formula & space group & measured & functional & result \\
\hline
PtRb$_2$ & No. 194 & - & DFT-HSE06 & computed E$_{gap}$ 2.18 eV \\
CoLiK$_2$Cl$_6$ & No. 12 & - & r²SCAN+rVV10 & computed E$_{gap}$ 1.82 eV \\
Co$_2$TiSc$_2$ & No. 139 & - & DFT-PBE & ΔH$_f$ -0.30 eV/atom \\
BaCoS2 & I-42d & - & DFT-r2SCAN & theoretical density 4.55 g/cc; decomposition energy ΔE$_d$ (compound minus competing phases) 84 meV/atom; E$_{coh}$ per atom 4.55 eV/atom \\
UPtCsNSe & No. 129 & - & DFT-PBE & ΔH$_f$ -0.94 eV/atom \\
CoSc$_2$LiSi$_2$ & No. 189 & - & PBEsol, Reuss's bound at 300 K & Reuss-averaged bulk modulus at 300 K (PBEsol) 96 GPa \\
Ni$_6$Ge$_2$B & No. 189 & - & DFT-r2SCAN & volume 10.6 Å³ per atom \\
AlBaSiH & No. 156 & - & r²SCAN+rVV10 & magnetization M 0.00 μ_B/atom \\
Ca2BeP2 & Ibam & - & LAK & ΔH$_f$ -1.10 eV/atom \\
Al$_5$Ba$_2$ & No. 63 & - & DFT-r2SCAN & largest site-resolved magnetic moment 0.08 Bohr magnetons; net magnetization 0.01 T; magnitude of the spin polarization at the Fermi level 20 %; energy gain of the FM state over the most stable alternative spin configuration 7.3 meV per magnetic atom \\
Sr2CoO3Cl & P21/m & Sr2CoO3Cl (P4/nmm): ordered moment 2.82 μB (for Co, 3 K, neutron powder diffraction) & r²SCAN+U & largest site-resolved magnetic moment 2.78 Bohr magnetons \\
Ta9Ni2Os2C7 & I4/mmm & - & DFT-r2SCAN & ΔH$_f$ -0.59 eV/atom \\